formula & space group & case & measured & functional & remark & result \\
\hline
calcium indium germanide CaInGe & P3m1 & - & - & revTPSS & - & density of states within about 0.2 eV of the Fermi level 0.366 states/eV per atom; mean Fermi velocity 6.283 10⁵ m/s \\
V-Ga-Pb compound V4GaPb & P4/mmm & - & - & PBEsol & - & lowest optical phonon at the zone centre (negative if imaginary) 97.54 cm⁻¹ \\
indium gallium scandium antimonide InGa5ScSb7 & R3m & - & - & PET-MAD-S 1.6 (machine-learned potential) & - & volume 30.8 Å³/atom \\
cesium sodium tantalum oxide Cs2NaTa3O9 & P-3m1 & - & - & LDA & - & volume 13.0 Å³/atom \\
In2Ga2AsP2Sb & P2 & at 0.5 GPa & - & r2SCAN & without LO-TO splitting & highest zone-center phonon 316 cm-1 \\
Ti2GeAsTe2 & P-4m2 & - & - & HSE06+D3(BJ) & - & volume 19.1 Å³/atom \\
potassium sodium arsenide KNa2As & Fm-3m & - & - & PBEsol & without LO-TO splitting & highest zone-center phonon 161 cm-1 \\
ordered ZrTe0.25Se0.75 & I4mm & - & - & r²SCAN+D3(BJ) & - & density of states within about 0.4 eV of the Fermi level 0.536 states/eV per atom; highest zone-centre vibration of the computed cell 232.1 cm⁻¹; energy of mixing from ZrTe and ZrSe in the P4/nmm structure 18.57 meV/atom \\
ordered ZnS0.5Se0.5 & R3m & - & - & r2SCAN & - & theoretical band gap 2.03 eV \\
barium lead hafnium oxide BaPbHf2O6 & Imm2 & - & - & SevenNet-0+D3(BJ) (machine-learned potential) & without LO-TO splitting & highest zone-center phonon 800 cm-1 \\
Sc2InGaN4 & P3m1 & +1.6% uniaxial strain along [0001] & - & optB88-vdW & - & energy relative to the unstrained cell 1.126 meV/atom; uniaxial stress, positive in tension 1.785 GPa \\
calcium silver silicide CaAg2Si2 & I4/mmm & - & - & HSE06 & - & volume 19.2 Å³/atom \\
CdZn3SeTe3 & Amm2 & - & - & HSE06 & - & theoretical band gap 1.81 eV \\
LuCuGa & P63/mmc & - & - & r²SCAN+SOC & - & formation energy -0.55 eV/atom \\
CaTlSCl & R3m & - & - & rVV10 & - & formation energy -1.75 eV/atom \\
cobalt silicide Co2Si & Fm-3m & - & Co2Si (Pnma): volume = 10.89 Å³/atom (diffraction) & OFR2 & - & volume 11.8 Å³/atom \\
CuGa3As2Se2 & P-4m2 & - & - & HSE06 & - & theoretical smallest direct gap 0.934 eV \\
niobium rhodium silicide NbRhSi & F-43m & - & - & PBEsol & - & bulk modulus 203 GPa \\
Nb-Ta-W compound NbTa2W3 & P-3m1 & - & - & PBEsol & - & formation energy -0.07 eV/atom \\
PbAsO2I & Cmcm & - & - & GW (G0W0 from HSE06) & - & theoretical band gap 3.17 eV \\
Al3PAsSb & P3m1 & - & - & optPBE-vdW & - & hole mass (harmonic mean over directions) 0.247 m_e \\
Ca2SrBr6 & P-62m & - & - & r2SCAN & - & lowest optical phonon at the zone centre (negative if imaginary) -75.95 cm⁻¹; mean electronic relative permittivity 3.643; long-wavelength refractive index (mean over directions) 1.909; birefringence (extraordinary less ordinary index) -0.009 \\
Ba2LaS3 & P-3m1 & on the lattice of Ca2LaS3 & - & r2SCAN & - & lowest optical phonon at the zone centre (negative if imaginary) 109.7 cm⁻¹ \\
CdZn4S4Te & R3m & - & - & Stillinger-Weber (force field) & - & lowest optical phonon at the zone centre (negative if imaginary) 45.06 cm⁻¹ \\